How well do first-principles methods describe YSiO2N (Cmcm)?

### Volume
| source | value | notes |
|---|---|---|
| r²SCAN | 12.95 Å³/atom | calculated |
| experiment | 12.95 Å³/atom | diffraction |